compound, symmetry, system, functional, remark, result, observed
LiInOTe, Pmm2, -, DFT (LDA), -, density of states within about 0.2 eV of the Fermi level 0.271 states/eV per atom; mean Fermi velocity 4.475 10⁵ m/s, -
zinc-blende gallium bismide, -, +0.8% [001] uniaxial strain, DFT-PBEsol, "doubtful: the k-mesh, or the interpolation on it, may be too coarse", density of states within about 0.2 eV of the Fermi level 0.110 states/eV per atom, -
LiZn, R3̄m, -, DFT-PBE, -, density of states within about 0.2 eV of the Fermi level 0.315 states/eV per atom; mean Fermi velocity 10.18 10⁵ m/s; energy relative to the Fd-3m structure 116.5 meV/atom, -
Ti3Ag5, P4/mmm, on the lattice of Ti3Pd5, DFT-PBE, -, density of states within about 0.2 eV of the Fermi level 0.732 states/eV per atom; spin polarisation near the Fermi level -3.08 %; largest spin moment on one atom 0.384 μB, -
HfMnGe, P-62m, +1.5% uniaxial strain along [0001], DFT-r2SCAN, -, density of states within about 0.2 eV of the Fermi level 0.337 states/eV per atom; spin polarisation near the Fermi level 43.60 %; largest spin moment on one atom 3.090 μB, -
Ti₄VN₅, R3̄m, "biaxially strained by +2.25% in the (112̄0) plane, cell otherwise fixed", DFT-r2SCAN, -, "density of states within about 0.2 eV of the Fermi level 0.489 states/eV per atom; energy relative to the unstrained cell 19.74 meV/atom; mean in-plane stress, positive in tension 14.75 GPa", -
β-nickel monoaluminide, -, -, DFT-PBE, -, density of states within about 0.2 eV of the Fermi level 0.425 states/eV per atom; shear modulus (Hill average) 71.68 GPa; Young's modulus (Hill average) 186.9 GPa; elastic constant C11 204.4 GPa; elastic constant C12 136.1 GPa; elastic constant C44 117.2 GPa, "shear modulus = 71.5 GPa (polycrystal, 295 K), Young's modulus = 184 GPa (293 K), C11 = 211.5 GPa (single crystal), C12 = 137 GPa, C44 = 116.8 GPa (single crystal)"
TiCoPtCu, Pmmm, -, DFT-PBEsol, doubtful, density of states within about 0.2 eV of the Fermi level 0.228 states/eV per atom, -
RuNi3Ge2Si2, Pm, -, TPSS, -, density of states within about 0.2 eV of the Fermi level 0.245 states/eV per atom, -
GaAlP₂N₄, Pmm2, -, r2SCAN+D3(BJ), -, density of states within about 0.2 eV of the Fermi level 0.119 states/eV per atom, -
LuNbO₂Se₂, P4̄m2, -, r2SCAN+rVV10, doubtful, density of states within about 0.2 eV of the Fermi level 0.268 states/eV per atom, -
C₂Si₃, Cm, -2.4% [100] uniaxial strain, revPBE, -, density of states within about 0.2 eV of the Fermi level 0.116 states/eV per atom, -